| formula | symmetry | case | functional | result | lab value |
|---|---|---|---|---|---|
| hexagonal indium(III) nitride | - | - | GGA-PBEsol | G_H 53.61 GPa; VRH-averaged elastic modulus E 142.0 GPa; C11 213.0 GPa; C12 105.7 GPa; C13 88.27 GPa; C33 220.8 GPa | C12 = 104 GPa (298 K); InN (P63mc): C11 = 225 GPa (film, grazing-incidence inelastic x-ray scattering), C13 = 108 GPa (film, grazing-incidence inelastic x-ray scattering), C33 = 265 GPa (film, grazing-incidence inelastic x-ray scattering) |
| NaLiCo2O4 | R-3m | 1 + 1 superlattice | PET-MAD-S 1.6 (machine-learned potential) | G_H 92.37 GPa; VRH-averaged elastic modulus E 229.7 GPa; C11 340.5 GPa; C12 96.80 GPa; C13 64.87 GPa; C33 237.3 GPa | - |
| cubic perovskite RbMgF3 | Pm-3m | - | PET-OMAD-S (machine-learned potential) | G_H 44.36 GPa; VRH-averaged elastic modulus E 110.3 GPa; C11 124.8 GPa; C12 45.17 GPa; C44 47.68 GPa; maximum phonon frequency at Γ (simulation cell) 457.4 cm^-1 | - |
| zinc-blende InSb | F-43m | - | PET-OMAD-S (machine-learned potential) | G_H 23.43 GPa; VRH-averaged elastic modulus E 60.56 GPa; C11 69.50 GPa; C12 38.18 GPa; C44 30.70 GPa; Poisson's ratio (Voigt–Reuss–Hill average) 0.292 | shear modulus = 22.1 GPa (isotropic average of measured elastic constants), Young's modulus = 61.9 GPa (zincblende, isotropic polycrystal average), C11 = 66.69 GPa (zincblende), C12 = 37 GPa (cubic, single crystal, 298 K, adiabatic), C44 = 30.2 GPa (single crystal, 300 K), Poisson's ratio = 0.298 (isotropic average of measured elastic constants) |
| CaBe2As2 | P-3m1 | - | GGA-PBEsol | G_H 48.42 GPa; VRH-averaged elastic modulus E 119.5 GPa; C11 162.6 GPa; C12 32.35 GPa; C13 34.57 GPa | - |
| half-Heusler LuPdSb | - | - | LDA | G_H 53.10 GPa; VRH-averaged elastic modulus E 137.8 GPa; C11 173.5 GPa; C12 83.65 GPa; C44 59.40 GPa | - |
| hexagonal TaSiC₂ | P6̄m2, hexagonal | - | PET-OMat-S (machine-learned potential) | G_H 42.42 GPa; VRH-averaged elastic modulus E 118.4 GPa; C11 281.6 GPa; C12 253.3 GPa; C13 87.63 GPa; C33 309.1 GPa | - |
| cubic SrF2 | Fm-3m | - | LDA | G_H 37.86 GPa; VRH-averaged elastic modulus E 98.96 GPa; C11 139.8 GPa; C12 58.22 GPa; C44 36.04 GPa | shear modulus = 35 GPa (298 K, ultrasonic pulse superposition), Young's modulus = 85 GPa (single crystal), C11 = 123.5 GPa (fluorite, single crystal, 300 K, ultrasonic), C12 = 43.05 GPa (fluorite, single crystal, 300 K, ultrasonic), C44 = 31.7 GPa (cubic, single crystal, 298 K) |
| tetragonal TiTaAl₂ | P4/mmm, tetragonal | - | PET-OMAD-S (machine-learned potential) | G_H 67.75 GPa; VRH-averaged elastic modulus E 173.2 GPa; C11 253.2 GPa; C12 51.00 GPa; C13 89.79 GPa; C33 204.9 GPa | - |
| tetragonal GaB₂N₂P | I4̄m2, tetragonal | - | MACE-MPA-0 (machine-learned potential) | G_H 90.80 GPa; VRH-averaged elastic modulus E 230.9 GPa; C11 312.5 GPa; C12 26.70 GPa; C13 148.8 GPa; C33 260.2 GPa | - |
| tetragonal AgAl₃ | I4/mmm, tetragonal | - | EAM (force field) | G_H 26.57 GPa; VRH-averaged elastic modulus E 73.00 GPa; C11 123.0 GPa; C12 83.76 GPa; C13 82.74 GPa; C33 122.2 GPa | - |
| rhombohedral ordered ZnS₀.₅Te₀.₅ | R3m, rhombohedral | - | GGA-PBEsol | G_H 27.46 GPa; VRH-averaged elastic modulus E 71.60 GPa; C11 102.6 GPa; C12 39.90 GPa; C13 36.70 GPa | - |
| tetragonal Mg₂RhAu | P4/mmm, tetragonal | - | PET-OMAD-S (machine-learned potential) | G_H 35.00 GPa; VRH-averaged elastic modulus E 94.81 GPa; maximum phonon frequency at Γ (simulation cell) 329.5 cm^-1; Poisson's ratio (Voigt–Reuss–Hill average) 0.354; isotropic aggregate V_P 4.096 km s⁻¹; transverse elastic wave velocity in the polycrystal 1.946 km s⁻¹ | - |
| HgTe | F-43m | - | GGA-PBEsol | G_H 14.08 GPa; VRH-averaged elastic modulus E 38.01 GPa; C11 52.55 GPa; C12 36.78 GPa; C44 20.75 GPa; Poisson's ratio (Voigt–Reuss–Hill average) 0.349 | shear modulus = 14.6 GPa (290 K, Hill average from single-crystal stiffnesses), Young's modulus = 39.4 GPa (290 K, Hill average from single-crystal stiffnesses), C11 = 54.8 GPa (zincblende, 290 K), C12 = 38.1 GPa (zincblende, 290 K), C44 = 21.16 GPa (single crystal, 290 K, ultrasonic), Poisson's ratio = 0.344 (isotropic average of measured elastic constants) |
| cubic ordered InSb₀.₂₅P₀.₇₅ | P4̄3m, cubic | - | GGA-PBEsol | G_H 27.55 GPa; VRH-averaged elastic modulus E 71.41 GPa; maximum phonon frequency at Γ (simulation cell) 295.6 cm^-1; mixing enthalpy with respect to F4̄3m InP and F4̄3m InSb 41.39 meV/atom; Poisson's ratio (Voigt–Reuss–Hill average) 0.296; Vickers hardness (empirical model) 4.160 GPa | - |
| rock-salt BaSe | Fm-3m | - | PET-OMAD-S (machine-learned potential) | G_H 20.59 GPa; VRH-averaged elastic modulus E 52.54 GPa; C11 89.51 GPa; C12 13.88 GPa; C44 13.37 GPa; Poisson's ratio (Voigt–Reuss–Hill average) 0.276 | - |
| trigonal ordered ZnS₀.₅Se₀.₅ | P3m1, trigonal | - | GGA-PBEsol | G_H 30.61 GPa; VRH-averaged elastic modulus E 80.39 GPa; C11 114.8 GPa; C12 54.55 GPa; C13 42.46 GPa | - |
| TaAs2 | I4/mmm | - | PET-OMAD-S (machine-learned potential) | G_H 84.14 GPa; VRH-averaged elastic modulus E 211.3 GPa; C11 236.2 GPa; C12 117.8 GPa; C13 77.71 GPa; C33 279.2 GPa | - |
| hexagonal SrZn₅ | P6/mmm, hexagonal | - | PET-OMAD-S (machine-learned potential) | G_H 34.10 GPa; VRH-averaged elastic modulus E 86.67 GPa; C11 94.69 GPa; C12 41.46 GPa; C13 43.42 GPa; C33 126.6 GPa | - |
| 2H-tin(IV) sulfide | - | - | PBE+D3(BJ) | G_H 23.49 GPa; VRH-averaged elastic modulus E 58.03 GPa; C11 127.0 GPa; C12 33.17 GPa; C13 14.35 GPa | - |
| Cu3Au-type PtCu₃ | - | - | PET-OMAD-S (machine-learned potential) | G_H 59.75 GPa; VRH-averaged elastic modulus E 161.8 GPa; C11 226.7 GPa; C12 163.6 GPa; C44 91.42 GPa; maximum phonon frequency at Γ (simulation cell) 248.8 cm^-1 | - |
| InBP2 | R3m | - | PET-OMAD-S (machine-learned potential) | G_H 44.06 GPa; VRH-averaged elastic modulus E 113.3 GPa; C11 125.3 GPa; C12 50.54 GPa; C13 61.10 GPa; C33 229.7 GPa | - |
| rhombohedral TiSiC₂ | R3m, rhombohedral | +1% [11̄00] uniaxial strain | GGA-PBEsol | G_H 65.94 GPa; VRH-averaged elastic modulus E 176.9 GPa; E(ε) − E(0) 1.006 meV/atom; uniaxial normal stress (compression negative) 2.912 GPa; Poisson's ratio (Voigt–Reuss–Hill average) 0.341 | - |
| trigonal SrMg₂Sb₂ | P3̄m1, trigonal | - | PET-OMAD-S (machine-learned potential) | G_H 25.41 GPa; VRH-averaged elastic modulus E 62.45 GPa; C11 74.70 GPa; C12 25.29 GPa; C13 21.62 GPa; C33 61.14 GPa | - |